Simulation summary

Formula & Space group & System & experiment & Functional & Remark & Result \\
\hline
tetragonal NaMgSb & P4/nmm, No. 129 & - & - & PET-OMat-S (machine-learned potential) & - & formation energy -0.5 eV per atom \\
hexagonal LaSF & P6$_3$/mmc, No. 194 & - & LaSF (P4/nmm): band gap = 2.71 eV (powder, diffuse reflectance) & hybrid DFT (HSE06) & - & calculated E$_g$ 2.9 eV \\
trigonal Hf$_3$Se$_4$Te$_2$ & P-3m1, No. 164 & - & - & BEEF-vdW & - & mean atomic volume 29 Å^3/atom \\
orthorhombic Ag$_2$AsS$_3$ & Imm2, No. 44 & -3% isotropic strain within the (100) plane & - & optB88-vdW & - & mean atomic volume 22 Å^3/atom \\
orthorhombic Mn$_2$N & Pnnm, No. 58 & - & - & DFT (PBEsol) & - & calculated E$_g$ 0.0 eV \\
Na2LiAs9 & C2/m & - & - & PBEsol+D3(BJ)-ATM & without LO-TO splitting & top zone-centre optical mode 433 cm⁻¹ \\
monoclinic InGaS$_2$ & C2/c, No. 15 & - & - & DFT (r2SCAN) & - & calculated minimum vertical band gap 1.304 eV \\
tetragonal Tl$_2$CaF$_4$ & I4/mmm, No. 139 & - & - & hybrid DFT (HSE06) & - & calculated E$_g$ 5.1 eV \\
orthorhombic Ba$_3$SnS$_4$ & Pmm2, No. 25 & - & - & PET-OMAD-S (machine-learned potential) & - & modulus of rigidity (Hill average) 19.04 GPa; Young's modulus (Voigt–Reuss–Hill average) 49.65 GPa; Poisson's ratio (Voigt–Reuss–Hill average) 0.304; isotropic aggregate V$_P$ 3.871 km s⁻¹; polycrystalline transverse sound velocity 2.055 km s⁻¹; Debye temperature Θ$_D$ from the average sound velocity 219.2 K \\
trigonal NbTi$_5$C$_6$ & P-3m1, No. 164 & - & - & PBEsol+SOC & - & calculated E$_g$ 0.0 eV \\
Pb5SSe4 & C2/m & - & - & hybrid DFT (HSE06) & - & calculated E$_g$ 0.8 eV \\
tetragonal Rb$_2$PdF$_5$ & P4/mmm, No. 123 & -1.2% isotropic strain within the (100) plane & - & MS0 & - & calculated E$_g$ 0.0 eV \\